Simulation summary

Compound & Symmetry & Case & Method & Remark & Result & experimental value \\
\hline
tetragonal zinc germanate (Zn$_{2}$GeO$_{4}$) & I4$_{1}$/amd, No. 141 & Si atom occupying a Ge lattice site, 1/4 substitution & HSE06 & - & computed maximum gap around the Fermi energy 3.619 eV; computed HOMO-LUMO gap 3.619 eV & undoped Zn2GeO4 (R-3): band gap 4.68 eV \\
2H delafossite silver aluminate & - & Li atom occupying an Ag lattice site, 1/8 substitution & TPSSh & - & computed maximum gap around the Fermi energy 2.619 eV; computed HOMO-LUMO gap 2.619 eV & undoped AgAlO2 (Pna21): band gap 2.95 eV (powder) \\
AlN & Fm-3m & Cl substituting for N, 12.5% Cl & LDA & - & computed maximum gap around the Fermi energy 2.516 eV; computed HOMO-LUMO gap 0.000 eV & undoped AlN (2H, P63mc): band gap 6.2 eV (300 K) \\
monoclinic Mo$_{2}$SSe$_{2}$Te & Cm, No. 8 & Sb atom occupying a Te lattice site (site 2 of 2), 1/4 substitution & HSE06+D3(BJ) & - & computed maximum gap around the Fermi energy 0.755 eV; computed HOMO-LUMO gap 0.000 eV & - \\
trigonal NaLiSiH$_{6}$ & P312, No. 149 & - & HISS & - & computed maximum gap around the Fermi energy 3.966 eV; computed HOMO-LUMO gap 3.966 eV & - \\
orthorhombic Pb$_{4}$S$_{3}$Se & Cmmm, No. 65 & - & r2SCAN & - & computed maximum gap around the Fermi energy 0.616 eV; computed HOMO-LUMO gap 0.616 eV & - \\
orthorhombic BeGePAs & I2$_{1}$2$_{1}$2$_{1}$, No. 24 & C atom occupying a P lattice site, 1/16 substitution & PBEsol & - & computed maximum gap around the Fermi energy 0.565 eV; computed HOMO-LUMO gap 0.000 eV & - \\
rhombohedral HNiOF & R3m, No. 160 & - & HSE06 & - & computed maximum gap around the Fermi energy 5.267 eV; computed HOMO-LUMO gap 5.267 eV; largest on-site spin moment 1.742 μB & - \\
rhombohedral Pb$_{3}$CdS$_{2}$Se$_{2}$ & R$\bar{3}$m, No. 166 & - & r2SCAN & - & computed maximum gap around the Fermi energy 0.828 eV; computed HOMO-LUMO gap 0.828 eV & - \\
triclinic Cd$_{4}$Zn$_{2}$SeTe$_{5}$ & P1, No. 1 & - & HSE06 & - & computed maximum gap around the Fermi energy 1.310 eV; computed HOMO-LUMO gap 1.310 eV & - \\
Ba2MgS2I2 & I4/mmm & Cl substituting for I, 1 in 18 & HSE06 & - & computed maximum gap around the Fermi energy 3.341 eV; computed HOMO-LUMO gap 3.341 eV & - \\
orthorhombic SrCa$_{2}$ZnO$_{4}$ & Cmcm, No. 63 & - & HSE06 & - & computed maximum gap around the Fermi energy 4.613 eV; computed HOMO-LUMO gap 4.613 eV & - \\
rhombohedral Pb$_{8}$SSe$_{3}$Te$_{4}$ & R$\bar{3}$m, No. 166 & Bi atom occupying a Te lattice site (site 1 of 2), 1/8 substitution & r2SCAN & - & computed maximum gap around the Fermi energy 0.679 eV; computed HOMO-LUMO gap 0.000 eV & - \\
monoclinic Zn$_{2}$SeMoO$_{7}$ & P2$_{1}$, No. 4 & P atom occupying an O lattice site (site 6 of 7), 1/28 substitution & r2SCAN & - & computed maximum gap around the Fermi energy 1.279 eV; computed HOMO-LUMO gap 1.279 eV & - \\
rhombohedral Y$_{2}$CI$_{2}$ & R$\bar{3}$m, No. 166 & neutral vacancy on the Y sublattice, 35-atom supercell & r2SCAN & - & computed maximum gap around the Fermi energy 0.497 eV; computed HOMO-LUMO gap 0.055 eV & - \\
GeS & - & neutral Ge vacancy in a sheet, 32-atom cell & PBEsol & - & computed maximum gap around the Fermi energy 1.937 eV; computed HOMO-LUMO gap 0.034 eV & - \\
rhombohedral Sn$_{3}$PtS$_{7}$Te & R3m, No. 160 & neutral vacancy on the S sublattice (site 2 of 3), 24-atom supercell & HSE06 & - & computed maximum gap around the Fermi energy 1.255 eV; computed HOMO-LUMO gap 1.255 eV & - \\
monoclinic H$_{6}$AlO$_{4}$I & C2/c, No. 15 & Ga atom occupying an Al lattice site, 1/4 substitution & HSE06 & - & computed maximum gap around the Fermi energy 5.347 eV; computed HOMO-LUMO gap 5.347 eV & - \\
monoclinic zirconium molybdate (ZrMo$_{2}$O$_{8}$) & C2/m, No. 12 & - & DD-RSH-CAM & - & computed maximum gap around the Fermi energy 5.599 eV; computed HOMO-LUMO gap 5.599 eV & - \\
orthorhombic SrTiSi$_{2}$O$_{7}$ & Cmcm, No. 63 & Sb atom occupying a Si lattice site, 1/8 substitution & HSE06 & - & computed maximum gap around the Fermi energy 1.972 eV; computed HOMO-LUMO gap 1.972 eV; cell spin magnetic moment 1 μB; largest on-site spin moment 0.181 μB & - \\
BiGaTeO6 & P312 & - & HSE06 & - & computed maximum gap around the Fermi energy 3.585 eV; computed HOMO-LUMO gap 3.585 eV & band gap 3.49 eV (298 K, UV-vis diffuse reflectance) \\
cubic Ba$_{2}$ZrTiO$_{6}$ & Fm$\bar{3}$m, No. 225 & neutral Zr on the Ba site, 30-atom supercell & r2SCAN50 & doubtful & computed maximum gap around the Fermi energy 5.125 eV; computed HOMO-LUMO gap 5.125 eV & undoped Ba2ZrTiO6 (alloy, Pm-3m): band gap 3.3 eV (diffuse reflectance) \\
triclinic Pb$_{8}$Sn$_{2}$S$_{5}$Se$_{5}$ & P$\bar{1}$, No. 2 & - & HSE06 & - & computed maximum gap around the Fermi energy 0.370 eV; computed HOMO-LUMO gap 0.370 eV & - \\
rhombohedral ScCrS$_{3}$ & R$\bar{3}$, No. 148 & Hf atom occupying a Sc lattice site, 1/6 substitution & PBEsol & doubtful: the moment doesn't fit the electron count, so bands are partly filled on this k-mesh & computed maximum gap around the Fermi energy 0.429 eV; computed HOMO-LUMO gap 0.000 eV & - \\
orthorhombic MgSiN2 & Pna21 & - & mTASK & - & computed maximum gap around the Fermi energy 6.226 eV; computed HOMO-LUMO gap 6.226 eV & band gap 5.6 eV (X-ray emission and absorption) \\
orthorhombic cadmium diphosphide (CdP$_{2}$) & Pna2$_{1}$, No. 33 & - & HSE06 & - & computed maximum gap around the Fermi energy 2.127 eV; computed HOMO-LUMO gap 2.127 eV & CdP2 (phase not stated): band gap 1.93 eV (approximate) \\
trigonal Na$_{3}$Ba$_{3}$SbBi$_{2}$ & P31m, No. 157 & - & mTASK & - & computed maximum gap around the Fermi energy 2.061 eV; computed HOMO-LUMO gap 2.061 eV & - \\
Hg2Zn2S3Se & Pm & - & evGW0@PBEsol & - & computed maximum gap around the Fermi energy 0.903 eV; computed HOMO-LUMO gap 0.903 eV & - \\
Cs2AgNbSe4 & C2/c, no. 15 & - & HSE06 & - & computed maximum gap around the Fermi energy 2.713 eV; computed HOMO-LUMO gap 2.713 eV & - \\
CaSnO3 & R-3 & Nb substituting for Sn, 1 in 8 & HSE06 & - & computed maximum gap around the Fermi energy 3.809 eV; computed HOMO-LUMO gap 1.095 eV; cell spin magnetic moment 1 μB; largest on-site spin moment 0.538 μB & undoped CaSnO3 (R-3): band gap 4.4 eV (powder, optical absorption) \\
wurtz-stannite Cu$_{2}$HgSiS$_{4}$ & - & - & LMBJ & - & computed maximum gap around the Fermi energy 0.959 eV; computed HOMO-LUMO gap 0.959 eV & - \\
monoclinic In$_{7}$GaAs$_{7}$Sb & Cm, No. 8 & Zn atom occupying an In lattice site (site 1 of 5), 1/14 substitution & HSE06 & - & computed maximum gap around the Fermi energy 0.310 eV; computed HOMO-LUMO gap 0.000 eV & - \\